First-principles data

Sc2In2GaN5 [Immm] by DD-r2SCANH => calculated largest energy gap near the Fermi level 2.097 eV, calculated E$_{gap}$ (HOMO-LUMO) 2.097 eV
monoclinic Y$_3$Sc$_3$In$_2$N$_8$ [Pm, #6], neutral Sc$_\text{i}$, 32-atom cell by HSE06 => calculated largest energy gap near the Fermi level 1.408 eV, calculated E$_{gap}$ (HOMO-LUMO) 0.000 eV
monoclinic Mg$_3$HgZn$_2$S$_6$ [Cm, #8], Au$_\text{Mg}$ (site 2 of 3), 1 in 9 by HSE06 => calculated largest energy gap near the Fermi level 1.702 eV, calculated E$_{gap}$ (HOMO-LUMO) 0.782 eV, total magnetization of the cell 1 μ_B, largest local spin magnetic moment μ$_{spin}$ 0.313 μ_B
perovskite YTiO$_3$ [Pnma, #62], P$_\text{O}$ (5-fold site), 1 in 24 by HSE06 => calculated largest energy gap near the Fermi level 0.978 eV, calculated E$_{gap}$ (HOMO-LUMO) 0.916 eV, total magnetization of the cell 7 μ_B, largest local spin magnetic moment μ$_{spin}$ 0.857 μ_B; vs experiment: undoped YTiO3 (Pnma): band gap 1.0 eV (Mott gap, approximate)
rhombohedral ZnIn$_2$GeO$_6$ [R3, #146] by r2SCAN+D3(BJ)+SOC => calculated largest energy gap near the Fermi level 2.138 eV, calculated E$_{gap}$ (HOMO-LUMO) 2.138 eV
beta-MgMoO4 [C2/m] by PBEsol+SOC => calculated largest energy gap near the Fermi level 3.711 eV, calculated E$_{gap}$ (HOMO-LUMO) 3.711 eV; vs experiment: band gap 4.97 eV (single crystal, optical absorption edge)
monoclinic BiAlB$_2$O$_6$ [C2, #5] by LDA => calculated largest energy gap near the Fermi level 4.034 eV, calculated E$_{gap}$ (HOMO-LUMO) 4.034 eV
monoclinic PtI$_3$ (platinum triiodide) [C2/c, #15], Ir$_\text{Pt}$ (6-fold site), 1 in 8 by HSE06 => calculated largest energy gap near the Fermi level 0.987 eV, calculated E$_{gap}$ (HOMO-LUMO) 0.000 eV